First-principles data

With DFT-HSE06, we obtain for MgMn2Hg2Te5 in Cm (on the lattice of MgCd2Hg2Te5) a theoretical band-gap energy of 1.09 eV.

With DFT-PBEsol, we obtain for V3WCN2 in Imm2 (-1.2% biaxial strain in the (010) plane) a mean density of states in a window of roughly ±0.2 eV centred on E_F of 0.565 states/eV per atom, an elastic strain energy of 7.340 meV atom⁻¹ and an average in-plane stress (σ_xx + σ_yy)/2 (tensile > 0) of -10.14 GPa.

With DFT-PBEsol, we obtain for InGa2AlP2N2 in P2 (+1% uniaxial strain along [010]) a volume per atom of 16.3 A^3/atom.

Calculations on CaPbAl2O5 in Cm with DFT-HSE06 yield an E_onset (α = 10 μm⁻¹) of 3.806 eV, a spectral reflectance at 589 nm of 14.18 %, a n(589 nm) of 2.208, an extinction coefficient at 589 nm of 0.000, a n(193 nm) of 2.396 and an extinction coefficient at 193 nm of 0.982.

With LAK, we obtain for Y2TiIr3 in P4/mmm a mean density of states in a window of roughly ±0.2 eV centred on E_F of 0.452 states/eV per atom.

Calculations on AuLi2 in Immm with PET-OMat-S (machine-learned potential) yield a compression modulus of 44 GPa.

Calculations on GdCuSTe in R-3m with PET-OMat-S (machine-learned potential) yield an enthalpy of formation of -1.15 eV/atom.

Calculations on SrZrBiSbO8 in Cm with AM05 yield an electron effective mass of 0.31 m₀.

Calculations on ZrNb2Ti3Ge2Si in Amm2 (-1.2% biaxial strain in the (010) plane) with DFT-r2SCAN yield a longest Ge–X distance (X = first-shell neighbor) of 2.810 Å and a relative change in the (010) interplanar spacing of 0.842 %.

Calculations on AuInGeS4 in I-4 with DFT-PBEsol yield an enthalpy of formation of -0.32 eV/atom.

With MEAM (force field), we obtain for CrCo3 in I4/mmm a Voigt–Reuss–Hill shear modulus of 63.60 GPa, an isotropic Young's modulus in the Voigt–Reuss–Hill (VRH) scheme of 172.0 GPa, an elastic stiffness c11 of 263.5 GPa, an elastic stiffness c12 of 156.1 GPa, an elastic stiffness c13 of 162.1 GPa and an elastic stiffness c33 of 257.3 GPa.

Calculations on C10H8Cl2F2N2Pt in P-1 (at 1 GPa) with HISS yield a theoretical min. direct gap of 4.276 eV.

Calculations on MgVBr6 in R-3 (+1.5% biaxial strain in the (0001) plane) with DFT-PBEsol yield a total magnetic moment per atom of 0.12 μB/atom.

With r²SCAN+D3(BJ), we obtain for C4H5N3O2 in P1 (at 4 GPa) a hole conductivity effective mass (directional harmonic mean) of 1.514 m₀.

With DFT (LDA), we obtain for BaFe2Se4 in I4/m (+1.5% biaxial strain in the (001) plane) (remark: not the ground state; doubtful: the run may have ended in a false, metastable or unconverged electronic or spin state) a degree of spin polarisation around E_F of -2.04 %.

With SOGGA, we obtain for Cd3SnS3Se in P4/mmm (on the lattice of Cd3ZnS3Se) a spectral reflectance at 589 nm of 45.68 %, a n(589 nm) of 3.474, an extinction coefficient at 589 nm of 2.359, a n(193 nm) of 1.291 and an extinction coefficient at 193 nm of 1.955.

With MACE-MPA-0 (machine-learned potential), we obtain for IrNi2Si4 in R-3m a volume per atom of 13.8 A^3/atom.

With DFT (LDA), we obtain for C2N4O4S3 in C2/c (at 3 GPa) an electron effective mass of 1.89 m₀.

With DFT-PBEsol, we obtain for Nb2CoNiSi2 in R-3m a compression modulus of 180 GPa.

With DFT-HSE06, we obtain for MnSeSN3Cl2 in P-1 a largest single-site spin moment (m_max) of 2.805 μ_B.

With vdW-DF-cx, we obtain for C8H4N2S2 in P2_1/c (at 1.5 GPa) a theoretical band-gap energy of 2.86 eV.

With r²SCAN+rVV10, we obtain for C5FeO5 in C2/c (at 0.5 GPa) (remark: doubtful) a hole conductivity effective mass (directional harmonic mean) of 5.643 m₀.

Calculations on CuO2 (copper peroxide) in Cmcm with DFT (LDA) yield a volume per atom of 8.8 A^3/atom. Experiment gives CuO2 (Fmmm) a volume of 18.93 Å³/atom (diffraction).

Calculations on FeAgO4 in I-4 (-0.8% biaxial strain in the (100) plane) with DFT-PBEsol yield a volume per atom of 14.0 A^3/atom.